Benchmark for C8H7IO2Ru (P-1)

Volume: calculated: r²SCAN+D3(BJ) 12.57 Å³/atom; rVV10 12.49 Å³/atom; r²SCAN+rVV10 12.32 Å³/atom | measured: 13.41 Å³/atom (298 K, diffraction); 12.93 Å³/atom (150 K, diffraction)